Computed values

formula  symmetry  measured  method  result
Bi2O5Si  C2/c  -  r2SCAN shifted to the HSE06 gap  static index of refraction (electronic only) 2.11; high-frequency dielectric constant 4.46; index of refraction n for 589 nm light 2.18; long-wavelength Δn 0.047; birefringence value (Δn) at λ = 589 nm 0.050; Abbe's number 24
Ba3O6Y2  Pbam  -  r2SCAN shifted to the HSE06 gap  static index of refraction (electronic only) 1.94; high-frequency dielectric constant 3.78; index of refraction n for 589 nm light 1.98; long-wavelength Δn 0.024; birefringence value (Δn) at λ = 589 nm 0.027; Abbe's number 35
calcite-type BInO3  R-3c  refractive index = 1.8782 (at 589.3 nm, in the basal plane, minimum-deviation prism)  r2SCAN shifted to the HSE06 gap  static index of refraction (electronic only) 1.79; high-frequency dielectric constant 3.21; index of refraction n for 589 nm light 1.81; long-wavelength Δn 0.079; birefringence value (Δn) at λ = 589 nm 0.084; Abbe's number 55
DyIO  P4/nmm  -  r2SCAN+rVV10 shifted to the HSE06 gap  static index of refraction (electronic only) 2.13; high-frequency dielectric constant 4.55; index of refraction n for 589 nm light 2.19; long-wavelength Δn 0.123; birefringence value (Δn) at λ = 589 nm 0.138; Abbe's number 27
Bi2O9S2  P-1  -  r2SCAN shifted to the HSE06 gap  static index of refraction (electronic only) 1.89; high-frequency dielectric constant 3.58; index of refraction n for 589 nm light 1.93; long-wavelength Δn 0.014; birefringence value (Δn) at λ = 589 nm 0.016; Abbe's number 36
CaHSbZn  P3m1  -  r2SCAN shifted to the HSE06 gap  static index of refraction (electronic only) 3.12; high-frequency dielectric constant 9.75; index of refraction n for 589 nm light 3.64; long-wavelength Δn 0.314; birefringence value (Δn) at λ = 589 nm 0.508; photon energy hν at the 1 per micron onset of direct absorption 2.52 eV
defect chalcopyrite HgIn2Se4  -  -  r2SCAN+rVV10 shifted to the HSE06 gap  static index of refraction (electronic only) 2.74; high-frequency dielectric constant 7.52; index of refraction n for 589 nm light 3.03; long-wavelength Δn 0.026; birefringence value (Δn) at λ = 589 nm 0.050; photon energy hν at the 1 per micron onset of direct absorption 1.49 eV
Sc(ClO4)2(OH)·H2O  P2_1/c  -  r2SCAN+rVV10 shifted to the HSE06 gap  static index of refraction (electronic only) 1.62; high-frequency dielectric constant 2.63; index of refraction n for 589 nm light 1.64; long-wavelength Δn 0.007; birefringence value (Δn) at λ = 589 nm 0.008; Abbe's number 63
Co2Fr6O5  Cm  -  r2SCAN+U+rVV10 shifted to the HSE06 gap  static index of refraction (electronic only) 1.98; high-frequency dielectric constant 3.91; index of refraction n for 589 nm light 2.06; long-wavelength Δn 0.048; birefringence value (Δn) at λ = 589 nm 0.071; photon energy hν at the 1 per micron onset of direct absorption 2.70 eV
C4H11NO2S  Pmn2_1  -  r2SCAN+rVV10 shifted to the HSE06 gap  static index of refraction (electronic only) 1.59; high-frequency dielectric constant 2.54; index of refraction n for 589 nm light 1.61; long-wavelength Δn 0.021; birefringence value (Δn) at λ = 589 nm 0.021; Abbe's number 69
N2PbS2  P2_12_12_1  -  r2SCAN+rVV10 shifted to the HSE06 gap  static index of refraction (electronic only) 2.58; high-frequency dielectric constant 6.64; index of refraction n for 589 nm light 3.10; long-wavelength Δn 0.259; birefringence value (Δn) at λ = 589 nm 0.634; photon energy hν at the 1 per micron onset of direct absorption 2.03 eV
K4S8UY3  R-3m  -  r2SCAN+rVV10 shifted to the HSE06 gap  static index of refraction (electronic only) 2.32; high-frequency dielectric constant 5.39; index of refraction n for 589 nm light 1.99; long-wavelength Δn 0.303; birefringence value (Δn) at λ = 589 nm 0.158; photon energy hν at the 1 per micron onset of direct absorption 1.08 eV
AcRbS3Sn  P2_1/m  -  r2SCAN+rVV10 shifted to the HSE06 gap  static index of refraction (electronic only) 2.35; high-frequency dielectric constant 5.51; index of refraction n for 589 nm light 2.52; long-wavelength Δn 0.375; birefringence value (Δn) at λ = 589 nm 0.788; photon energy hν at the 1 per micron onset of direct absorption 1.81 eV
GdRbSe4Si  P2_1  -  r2SCAN+rVV10 shifted to the HSE06 gap  static index of refraction (electronic only) 2.29; high-frequency dielectric constant 5.23; index of refraction n for 589 nm light 2.40; long-wavelength Δn 0.105; birefringence value (Δn) at λ = 589 nm 0.137; Abbe's number 14
BaS4SiZn  Fdd2  -  r2SCAN+rVV10 shifted to the HSE06 gap  static index of refraction (electronic only) 2.15; high-frequency dielectric constant 4.61; index of refraction n for 589 nm light 2.21; long-wavelength Δn 0.082; birefringence value (Δn) at λ = 589 nm 0.095; Abbe's number 24
CeO6TaV2  R3  -  r2SCAN+U shifted to the HSE06 gap  static index of refraction (electronic only) 2.20; high-frequency dielectric constant 4.84; index of refraction n for 589 nm light 2.31; long-wavelength Δn 0.060; birefringence value (Δn) at λ = 589 nm 0.073; Abbe's number 12
XeNO3F  P21/c  -  r2SCAN+rVV10 shifted to the HSE06 gap  static index of refraction (electronic only) 1.82; high-frequency dielectric constant 3.32; index of refraction n for 589 nm light 1.87; long-wavelength Δn 0.428; birefringence value (Δn) at λ = 589 nm 0.485; Abbe's number 22
PaAsS4  C2  -  r2SCAN+rVV10 shifted to the HSE06 gap  static index of refraction (electronic only) 2.79; high-frequency dielectric constant 7.79; index of refraction n for 589 nm light 3.13; long-wavelength Δn 0.588; birefringence value (Δn) at λ = 589 nm 0.833; photon energy hν at the 1 per micron onset of direct absorption 2.28 eV
Ge3Si13  P1  -  r2SCAN shifted to the HSE06 gap  static index of refraction (electronic only) 3.39; high-frequency dielectric constant 11.5; index of refraction n for 589 nm light 3.86; long-wavelength Δn 0.003; birefringence value (Δn) at λ = 589 nm 0.005; photon energy hν at the 1 per micron onset of direct absorption 2.61 eV
AgF6Fr2Ni  I4/mmm  -  r2SCAN+U shifted to the HSE06 gap  static index of refraction (electronic only) 1.96; high-frequency dielectric constant 3.82; index of refraction n for 589 nm light 2.55; long-wavelength Δn 0.412; birefringence value (Δn) at λ = 589 nm 1.170; photon energy hν at the 1 per micron onset of direct absorption 1.89 eV
K2NiNp3O12  C2/m  -  r2SCAN shifted to the HSE06 gap  static index of refraction (electronic only) 2.05; high-frequency dielectric constant 4.20; index of refraction n for 589 nm light 2.14; long-wavelength Δn 0.017; birefringence value (Δn) at λ = 589 nm 0.039; Abbe's number 15
At4CaFr2  I4/mmm  -  r2SCAN+rVV10 shifted to the HSE06 gap  static index of refraction (electronic only) 1.91; high-frequency dielectric constant 3.64; index of refraction n for 589 nm light 1.98; long-wavelength Δn 0.007; birefringence value (Δn) at λ = 589 nm 0.006; Abbe's number 18
F4ITl5  C2/m  -  r2SCAN+rVV10 shifted to the HSE06 gap  static index of refraction (electronic only) 2.29; high-frequency dielectric constant 5.23; index of refraction n for 589 nm light 2.45; long-wavelength Δn 0.201; birefringence value (Δn) at λ = 589 nm 0.271; photon energy hν at the 1 per micron onset of direct absorption 2.92 eV
Cl6MgPb2  P4_2/mnm  -  r2SCAN+rVV10 shifted to the HSE06 gap  static index of refraction (electronic only) 1.93; high-frequency dielectric constant 3.72; index of refraction n for 589 nm light 1.99; long-wavelength Δn 0.049; birefringence value (Δn) at λ = 589 nm 0.052; Abbe's number 23
NaO4PbV  P2_1/m  -  r2SCAN+rVV10 shifted to the HSE06 gap  static index of refraction (electronic only) 2.03; high-frequency dielectric constant 4.13; index of refraction n for 589 nm light 2.09; long-wavelength Δn 0.085; birefringence value (Δn) at λ = 589 nm 0.097; Abbe's number 24
AgCu4O12P3  C2/c  -  r2SCAN shifted to the HSE06 gap  static index of refraction (electronic only) 1.89; high-frequency dielectric constant 3.57; index of refraction n for 589 nm light 1.96; long-wavelength Δn 0.245; birefringence value (Δn) at λ = 589 nm 0.309; Abbe's number 13
LaN4Na2Tc  Pmn2_1  -  r2SCAN shifted to the HSE06 gap  static index of refraction (electronic only) 2.38; high-frequency dielectric constant 5.66; index of refraction n for 589 nm light 2.57; long-wavelength Δn 0.207; birefringence value (Δn) at λ = 589 nm 0.278; Abbe's number 8.3
AgCuO8Se2  P-1  -  r2SCAN shifted to the HSE06 gap  static index of refraction (electronic only) 2.15; high-frequency dielectric constant 4.60; index of refraction n for 589 nm light 3.09; long-wavelength Δn 0.346; birefringence value (Δn) at λ = 589 nm 1.443; photon energy hν at the 1 per micron onset of direct absorption 2.07 eV
Cs2H6Mn  P6_3mc  -  r2SCAN shifted to the HSE06 gap  static index of refraction (electronic only) 1.75; high-frequency dielectric constant 3.07; index of refraction n for 589 nm light 1.81; long-wavelength Δn 0.021; birefringence value (Δn) at λ = 589 nm 0.025; Abbe's number 19
AgB2F8Tl  R-3  -  r2SCAN shifted to the HSE06 gap  static index of refraction (electronic only) 1.49; high-frequency dielectric constant 2.21; index of refraction n for 589 nm light 1.50; long-wavelength Δn 0.001; birefringence value (Δn) at λ = 589 nm 0.001; Abbe's number 70
DyNa2TbTe4  P2/m  -  r2SCAN+rVV10 shifted to the HSE06 gap  static index of refraction (electronic only) 2.63; high-frequency dielectric constant 6.92; index of refraction n for 589 nm light 2.98; long-wavelength Δn 0.177; birefringence value (Δn) at λ = 589 nm 0.327; photon energy hν at the 1 per micron onset of direct absorption 2.83 eV
Mn2O6Sr3  I4/mmm  -  r2SCAN+U shifted to the HSE06 gap  static index of refraction (electronic only) 2.05; high-frequency dielectric constant 4.19; index of refraction n for 589 nm light 2.12; long-wavelength Δn 0.091; birefringence value (Δn) at λ = 589 nm 0.106; photon energy hν at the 1 per micron onset of direct absorption 2.92 eV